Calculated properties

r²SCAN gives monoclinic BaCrFeO4 in Cm a largest spin moment on one atom of 3.860 μB.
r²SCAN gives orthorhombic MgVFeO4 in Cmcm a largest spin moment on one atom of 3.590 μB.
PBE+U gives Li3Gd2Os in P63/mmc a largest spin moment on one atom of 7.000 μB.
LAK gives monoclinic FeGeSiO6 in P2 a largest spin moment on one atom of 3.309 μB.
PBEsol predicts that rhombohedral EuO in R3m (remark: not the ground state) has a largest spin moment on one atom of 6.489 μB. As measured, EuO (rock salt, Fm-3m) has an ordered moment of 6.9 μB (for Eu).
r²SCAN predicts that orthorhombic RbNa2CrO3 in Pnma has a largest spin moment on one atom of 2.870 μB.
PBE+U gives tetragonal Li2FeHfF8 in I-4 a largest spin moment on one atom of 3.800 μB.
LDA predicts that NiPS3 in C2/m has a largest spin moment on one atom of 0.980 μB. Experimentally, it has an ordered moment of 1.05 μB (monoclinic layered honeycomb, for Ni, quoted from earlier experiment).
PBE predicts that tetragonal La2FeAlO6 in P4/mmm (at p = 4 GPa) (remark: doubtful) has a largest spin moment on one atom of 2.249 μB.
PBEsol gives a sheet of MnBi2Te4 (+3% biaxial strain in its plane) a largest spin moment on one atom of 4.194 μB, an energy relative to the unstrained cell of 11.17 meV/atom and a mean in-plane stress, positive in tension of 2.586 N/m.
PBE+U gives cubic GdRuAl3 in Pm-3m a largest spin moment on one atom of 6.930 μB.
PBE+U gives tetragonal GdTl9S6 in I4/m a largest spin moment on one atom of 6.860 μB.
PBEsol gives rhombohedral FeF3 (shear strain of +2.25% between the [11-20] and [1-100] directions) a largest spin moment on one atom of 4.004 μB, an energy relative to the unstrained cell of 0.848 meV/atom and a shear stress of 0.934 GPa. In experiments on unstrained FeF3 (rhombohedral, R-3c), the ordered moment is 4.45 μB (for Fe, neutron diffraction).
SCAN predicts that monoclinic CuCrHfSe4 in P2/m (uniaxially strained by +2% along [001]) has a largest spin moment on one atom of 3.042 μB, an energy relative to the unstrained cell of 1.544 meV/atom and a uniaxial stress, positive in tension of 1.485 GPa.
PBE predicts that rhombohedral Mn2SeTe in R3m (magnetic moments reversed on every other (0001) plane) has a largest spin moment on one atom of 4.034 μB.
PBEsol predicts that tetragonal NbTi3Se8 in P-4m2 (at p = 1 GPa) has a largest spin moment on one atom of 0.576 μB.
HSE06 predicts that a sheet of SnVS4 has a largest spin moment on one atom of 1.225 μB.
B3LYP gives hexagonal perovskite RbNiCl3 (under biaxial strain of -2.25% in the (0001) plane, other dimensions fixed) a largest spin moment on one atom of 1.631 μB. In experiments on unstrained RbNiCl3 (P63/mmc), the ordered moment is 1.2 μB (for Ni, neutron diffraction).
vdW-DF predicts that cubic CaVO3 in Pm-3m (remark: doubtful) has a largest spin moment on one atom of 0.377 μB.
PBEsol gives MnBO3 in R-3 a largest spin moment on one atom of 3.844 μB.
r²SCAN gives rhombohedral Cd4MnSe5 in R3m a largest spin moment on one atom of 4.430 μB.
r²SCAN gives orthorhombic Co2InVO6 in Cmcm a largest spin moment on one atom of 2.670 μB.
PBE gives Cu2CoSnSe4 in C2 a largest spin moment on one atom of 2.043 μB.
HSE06 gives orthorhombic Ba2CoVO6 in Pmm2 a largest spin moment on one atom of 2.576 μB.